Computed values

Ir3S8 (space group R-3) was studied in DFT-r2SCAN, where its percent change in lattice parameter a per 1% change in volume equals 0.30 and its percent change in lattice parameter c per 1% change in volume equals 0.40.
Within r2SCAN with spin–orbit coupling, p-type carriers in ZnInAlSe4 (space group I-4) is found to have a thermoelectric power at 600 K and a carrier density of 1e+18 cm⁻³ of 671 μV/K, a thermoelectric power at 600 K and a carrier density of 1e+19 cm⁻³ of 475 μV/K, a thermoelectric power at 600 K and a carrier density of 1e+20 cm⁻³ of 294 μV/K and a thermoelectric power at 600 K and a carrier density of 1e+21 cm⁻³ of 145 μV/K.
KLiTmF5 (space group P2_1/c) (temp. 300 K) was studied in DFT-r2SCAN, where its κ_ph ∥ a equals 2.4 W/mK, its κ_L,b equals 1.6 W/mK and its lattice thermal conductivity along [001] equals 2.5 W/mK.
Within r2SCAN with spin–orbit coupling, conduction electrons in Ag2MgSnS4 (space group P-42m) (remark: The undoped crystal's own electrons and holes change the coefficient by 10 μV/K or more up to 10¹⁸ per cm³ at 900 K, and the second set's often at heavier doping and lower temperature too. Those values hang on the gap, and on giving electrons and holes the same relaxation time. r2SCAN usually makes a gap too narrow. HSE06 gives these bands a gap of 1.58 eV) is found to have a thermoelectric power at room temperature and a carrier density of 1e+18 cm⁻³ of -307 μV/K, a thermoelectric power at room temperature and a carrier density of 1e+19 cm⁻³ of -144 μV/K and a thermoelectric power at room temperature and a carrier density of 1e+20 cm⁻³ of -60 μV/K.
Within DFT-r2SCAN, LaYO2(CN2) (space group P3m1) is found to have a one-dimensional rms displacement of La atoms at 0 K of 0.032 Å, a one-dimensional rms displacement of Y atoms at 0 K of 0.036 Å, a one-dimensional rms displacement of C atoms at 0 K of 0.059 Å, a one-dimensional rms displacement of O atoms at 0 K of 0.056 Å and a one-dimensional rms displacement of N atoms at 0 K of 0.067 Å.
Within r2SCAN+U, Cs2CoSiO4 (space group Cmc2_1) is found to have a mean atomic volume of 18.6 A^3/atom. As measured, Cs2CoSiO4 (Cmc21) has a volume of 18.46 Å³/atom (diffraction).
chalcopyrite copper aluminium diselenide was studied in DFT-r2SCAN, where its frequency of the most intense IR-active phonon equals 359 1/cm, its absolute infrared intensity of the most intense band equals 403 km/mol, its total IR intensity equals 966 km/mol and its highest polar LO phonon frequency equals 388 1/cm.
dzharkenite (iron diselenide) was studied in DFT-r2SCAN, where its highest polar LO phonon frequency equals 339 1/cm.
titanium arsenide (space group P6_3/mmc) was studied in DFT-r2SCAN, where its Ti-projected mean phonon frequency equals 219 1/cm and its As-projected mean phonon frequency equals 192 1/cm.
MgZr3N (space group Pm-3m) was studied in DFT-r2SCAN, where its pressure coefficient of the highest-frequency mode equals 7.6 cm-1/GPa, its mode Grüneisen parameter of the highest-frequency phonon equals 1.94, its minimum mode Grüneisen parameter for frequencies at or above 50 cm-1 equals 0.86 and its incompressibility equals 132 GPa.
P-type carriers in tin selenohypodiphosphate (space group P2_1/c) was studied in r2SCAN with spin–orbit coupling (remark: The undoped crystal's own electrons and holes change the coefficient by 10 μV/K or more up to 10¹⁸ per cm³ at 900 K, and the second set's often at heavier doping and lower temperature too. Those values hang on the gap, and on giving electrons and holes the same relaxation time. r2SCAN usually makes a gap too narrow. HSE06 gives these bands a gap of 1.67 eV), where its thermoelectric power at 900 K and a carrier density of 1e+18 cm⁻³ equals 711 μV/K, its thermoelectric power at 900 K and a carrier density of 1e+19 cm⁻³ equals 528 μV/K, its thermoelectric power at 900 K and a carrier density of 1e+20 cm⁻³ equals 332 μV/K and its thermoelectric power at 900 K and a carrier density of 1e+21 cm⁻³ equals 145 μV/K.
P-type carriers in Rb2U3O8(TeO3)2 (space group P-1) was studied in r2SCAN with spin–orbit coupling, where its largest ratio of power factor to scattering time at room temperature equals 5.5 ×10¹⁰ W/(m K² s), its largest ratio of power factor to scattering time at 600 K equals 6.7 ×10¹⁰ W/(m K² s) and its largest ratio of power factor to scattering time at 900 K equals 6.1 ×10¹⁰ W/(m K² s).